With DFT (PBEsol), we obtain for a neutral Hf-on-Al antisite (site 1 of 2) in HfZr12Al3 (P4/mmm) (32-atom cell, from the pure elements) a ΔEf of 1.85 eV.
Calculations on neutral H at an interstitial site (H_i) in Cu3Ni (I4/mmm) (supercell size: 32 atoms) with HSE03 yield an average DOS within approximately ±0.4 eV of the Fermi level of 0.289 states/eV per atom.
Calculations on a neutral vacancy on the Ni sublattice (VNi) (site 3 of 5) in FeMnNi14 (P4/mmm) (supercell size: 32 atoms) with r2SCAN meta-GGA yield an average outward breathing displacement of the defect's nearest neighbours of -0.020 Å and a max. displacement of host atoms of 0.024 Å.
With optB88-vdW, we obtain for ordered Sn0.125Ge0.25Si0.625 (I-42m) (remark: doubtful) a me* of 0.13 m_0.
With DFT (PBEsol), we obtain for Fe on the Bi site (FeBi) in trirutile Bi2MgO6 (1/8 substitution) a net μ_spin per cell of 3.074 μ_B and a maximum local spin moment of 2.147 μ_B.
Calculations on Ca on the K site (CaK) in HfK2O6Ta (Fm-3m) (1/8 substitution) with HSE06 hybrid DFT yield a substitution energy of -5.10 eV.
Calculations on Ge on the Si site (GeSi) in ScSi4TiZr4 (P4/m) (1/16 substitution) with r2SCAN meta-GGA yield a substitution energy of 0.09 eV.
With SevenNet-0 (machine-learned potential), we obtain for Na substituting for Sn in δ-AuSn (P63/mmc) (1 in 16) a substitution energy of -0.59 eV.
With r2SCAN meta-GGA, we obtain for BiO4V (1 0 0) (C2) (t_film = 12.6 Å) an avg. NN distance rNN of 1.771 Å, a slab thickness between the outermost nuclei of 11.94 Å and a minimum atomic pair distance r_min of 1.614 Å.
With HSE06 hybrid DFT, we obtain for AgCu3 (1 1 0) (P4/mmm) (t_film = 5.7 Å) an electron work function of 4.31 eV.
With DFT (PBEsol), we obtain for Pb on the Al site (PbAl) (4-fold site) in theta-Al2O3 (1/16 substitution) (remark: doubtful: the cell isn't fully relaxed) a net μ_spin per cell of 0.999 μ_B and a maximum local spin moment of 0.177 μ_B.
Calculations on a sheet of InGaSeTe (P63mc) (3 layers) with MS1 (remark: doubtful) yield a CBM depth below vacuum of 4.77 eV.
Calculations on the (11-20) surface of KPtO6I (P312) (5.2 Å film) with r2SCAN meta-GGA yield a surface energy γ of 0.91 J/m^2.
With MN12-SX, we obtain for Nb on the Ta site (NbTa) (site 2 of 2) in CTaW (P-3m1) (25% Nb substitution) an average DOS within approximately ±0.4 eV of the Fermi level of 0.272 states/eV per atom.
With PET-OMat-S (machine-learned potential), we obtain for Ag2InSn3Zr2 (Fmmm) an aggregate shear-wave velocity VS of 1.818 km/s and a Debye characteristic temperature from elastic data of 218.4 K.
With PET-OMat-S (machine-learned potential), we obtain for BaNi2Pb6Sr (Amm2) a polycrystalline shear modulus in the Voigt-Reuss-Hill approximation of 15.31 GPa, a Young's modulus (Voigt–Reuss–Hill average) of 41.24 GPa, a highest Γ-point phonon frequency of the simulation cell of 175.4 cm^-1, a ν (Hill average) of 0.347, an isotropic aggregate VP of 2.659 km/s and an aggregate shear-wave velocity VS of 1.288 km/s.
With DFT (PBEsol), we obtain for CdMgTe3Zn (Cm) a lowest zone-centre optic mode frequency (negative when imaginary) of 40.13 cm^-1.
In the lab, Ca2NiO6W (P21/c) shows an ordered moment of 1.94 μB (for Ni, at 10 K, by neutron diffraction, on a powder). With r2SCAN meta-GGA, we obtain for double perovskite Ca2NiO6W a maximum local spin moment of 1.685 μ_B.
Calculations on a neutral Co self-interstitial (Co_i) in CoFeNi4S8 (I-4m2) (28-atom simulation cell, with respect to the elemental phases) with DFT-LDA (remark: doubtful: it includes the strain energy of another functional's geometry) yield a ΔEf of -0.44 eV.
Calculations on Al2C (11-20) (P-3m1) (t_film = 6.2 Å) with r2SCAN meta-GGA yield an average DOS within approximately ±0.2 eV of the Fermi level of 0.185 states/eV per atom.
With HISS, we obtain for Ag4Au5Cu (P2/m) an average DOS within approximately ±0.4 eV of the Fermi level of 0.200 states/eV per atom.
Calculations on a neutral Ni self-interstitial (Ni_i) in La4NiPt3 (Pmm2) (supercell size: 32 atoms) with HSE06 hybrid DFT yield an average DOS within approximately ±0.4 eV of the Fermi level of 0.612 states/eV per atom.
With DFT-LDA, we obtain for Au2CuSc3Zn3 (10-10) (P-62m) (t_film = 18.2 Å) a calculated VBM–CBM gap of 0.00 eV.
In the lab, undoped S3Sc2 (Fddd) shows a band gap of 2.78 eV. Calculations on La on the Sc site (LaSc) (site 2 of 2) in S3Sc2 (Fddd) (6.25% La substitution) with HISS yield a calculated widest band gap in the vicinity of the Fermi level of 2.565 eV and a calculated occupied-unoccupied gap of 2.565 eV.